DFT results

With r²SCAN, we obtain for purple plague (AuAl2) a G-modulus of 45 GPa and a Young's modulus of 119 GPa. Calculations on Al2 Ba2 O8 Si2 Te1 (R-3, no. 148) with r²SCAN yield a mean atomic volume of 18.9 Å3/atom. With HSE, we obtain for gadolinium oxide (Pbca, no. 61) a mean atomic volume of 14.7 Å3/atom. As measured, Gd2O3 (Ia-3) has a volume of 15.80 Å³/atom (293 K, diffraction). With r²SCAN, we obtain for Cu3 Ir8 Si8 Ta5 Ti3(144) (Amm2, no. 38) (remark: may be polar) a surface energy γ of 2.25 J/m^2. Calculations on Ge4 Sc1 Ta1(102) (Amm2, no. 38) with RPBE yield a DFT-RPBE adsorption energy E_ads of H of -0.06 eV. Calculations on SnP2O7 (P63/m) with r2SCAN+rVV10 yield a formation energy of -2.27 eV/atom. With r²SCAN, we obtain for O6 Pd1 Zn4(110) (C2/m, no. 12) a surface energy γ of 0.77 J/m^2. With r²SCAN, we obtain for the (0001) surface of Ti8Ge3N6 (P-6m2) a molecular H2O adsorption energy (DFT, r2SCAN) of -0.11 eV.